PBE+rVV10L run on ScLuAl2O6 (space group I-42m) finished: calculated minimum direct band gap = 3.046 eV
r2SCAN meta-GGA run on W4S5Se3 (space group Pm), +1% biaxial strain in the (001) plane finished: calculated minimum direct band gap = 1.174 eV
DFT (PBEsol) run on hexagonal La2O3 (space group P-3m1), +2.25% biaxial strain in the (0001) plane finished: calculated minimum direct band gap = 3.885 eV; vs experiment: La2O3 (C-form, Ia-3): optical gap 5.6 eV (film, onset of strong absorption, UV absorption edge)
PW91 run on LuScTa2O8 (space group Cm), [100] axis strained by -3%, remaining dimensions unchanged finished: calculated minimum direct band gap = 3.964 eV
GLLB-SC run on NaMgAs (space group P4/nmm), +2.4% equibiaxial strain in (001) finished: calculated minimum direct band gap = 2.537 eV
DFT (PBE) run on CuAgN2O4 (space group Cm) finished: calculated minimum direct band gap = 1.596 eV
DFT (PBE) run on SrCdAsF (space group P4/nmm) finished: calculated minimum direct band gap = 1.027 eV
GW (G₀W₀@PBE) run on ZrSiO4 (space group Cmmm) finished: calculated minimum direct band gap = 3.209 eV
r2SCAN meta-GGA run on SnSiC2 (space group P3m1) finished: calculated minimum direct band gap = 2.622 eV
DFT (PBE) run on Ba2TiSnO6 (space group Pmm2) finished: calculated minimum direct band gap = 2.284 eV
GW (G₀W₀@LDA) run on NbFeSb half-Heusler finished: calculated minimum direct band gap = 0.824 eV
PBE+D3(BJ) run on GaAl2As3 (space group P3m1) finished: calculated minimum direct band gap = 1.157 eV
GLLB-SC run on chalcopyrite CuBS2, +2.4% equibiaxial strain in (001) finished: calculated minimum direct band gap = 2.832 eV; vs experiment: CuBS2 (I-42d): optical gap 3.61 eV (at an unstated temperature, by diffuse reflectance, on a powder)
DFT (PBE) run on YSc2InN4 (space group I4/mmm) finished: calculated minimum direct band gap = 0.698 eV
revPBE+SOC run on GeS, sheet, +1.5% uniaxial strain along a shortest lattice vector finished: calculated minimum direct band gap = 1.965 eV
r2SCAN meta-GGA run on LuFe2O4 (space group R-3m), spins antiparallel between neighbouring (10-10) planes finished: calculated minimum direct band gap = 0.533 eV; vs experiment: LuFe2O4 (R-3m): band gap 0.5 eV (optical spectroscopy)
rSCAN run on BaSrHf2O6 (space group Amm2) finished: calculated minimum direct band gap = 4.525 eV
DFT-LDA run on BiSbTe3, 2D slab finished: calculated minimum direct band gap = 0.981 eV
HSE06@PBE run on Zr3Si3N8 (space group P-6) finished: calculated minimum direct band gap = 3.304 eV
DFT (PBEsol) run on SnGe3Si2N8 (space group Imm2), under biaxial strain of +2% in the (001) plane, other dimensions fixed finished: calculated minimum direct band gap = 1.773 eV
HSE06@PBE run on Ga3P2As (space group Imm2) finished: calculated minimum direct band gap = 2.223 eV
GW (G₀W₀@PBE) run on HfZrSiO6 (space group P3m1) finished: calculated minimum direct band gap = 3.738 eV
GW (G₀W₀@PBE) run on cubic LaAlO3 (space group Pm-3m), +1.5% equibiaxial strain in (001) finished: calculated minimum direct band gap = 4.734 eV; vs experiment: unstrained LaAlO3 (perovskite, R-3c): band gap 5.6 eV
optB88-vdW run on W3MoSe8 (space group Imm2) finished: calculated minimum direct band gap = 1.187 eV
DFT (PBEsol) run on Sr2HfZrO6 (space group P4/mbm), +2.4% biaxial strain in the (001) plane finished: calculated minimum direct band gap = 3.730 eV
PBE+U run on Pb3ZrSn2O9 (space group Cmmm), at the lattice parameters of Pb3ZrTi2O9 finished: calculated minimum direct band gap = 2.670 eV
PBE0@PBE run on BaAlGaO3H2 (space group P-62c), at the lattice parameters of BaAlGaO3F2 finished: calculated minimum direct band gap = 4.602 eV
PBE0@PBE run on MoSeTe (space group R3m) finished: calculated minimum direct band gap = 2.463 eV
PBE0@PBE run on phenacite-type Ge3N4 finished: calculated minimum direct band gap = 4.174 eV
DFT (PBE) run on MgZnSe2 (space group R3m), +3% uniaxial strain along [0001], other dimensions held finished: calculated minimum direct band gap = 1.424 eV
GW (G₀W₀@PBE) run on LiCaP (space group P-62m) finished: calculated minimum direct band gap = 2.520 eV
HSE06@PBE run on Pb2AlNbO6 (space group P4/mmm) finished: calculated minimum direct band gap = 2.373 eV